KSrRhF6 (P312), +1.5% biaxial strain in the (11-20) plane
functional: r2SCAN+D3(BJ)-ATM
atomic volume: 17 Å³ per atom

L12 Ag3In
functional: HISS
atomic volume: 19 Å³ per atom
experiment: volume = 17.79 Å³/atom (diffraction)

MgScPt (P21/m, No. 11)
functional: PET-MAD-S 1.6 (machine-learned potential)
atomic volume: 19 Å³ per atom

Ga3AlAs2Sb2 (R3m, No. 160), +1% axial strain in the [1-100] direction
functional: MACE-MPA-0 (machine-learned potential)
atomic volume: 27 Å³ per atom

CsCdTlCl6 (P312, No. 149), (0001) in-plane biaxial strain of +1.5%
functional: MACE-MPA-0 (machine-learned potential)
atomic volume: 38 Å³ per atom

ZrS (P4/nmm, No. 129), (001) in-plane biaxial strain of +2%
functional: LDA
atomic volume: 17 Å³ per atom
experiment: unstrained ZrS (P4/nmm): volume = 19.88 Å³/atom (diffraction)

Hg5SeTe4 (Imm2, No. 44)
functional: Stillinger-Weber (force field)
atomic volume: 33 Å³ per atom

Hf4N (Cmmm)
functional: r²SCAN
atomic volume: 19 Å³ per atom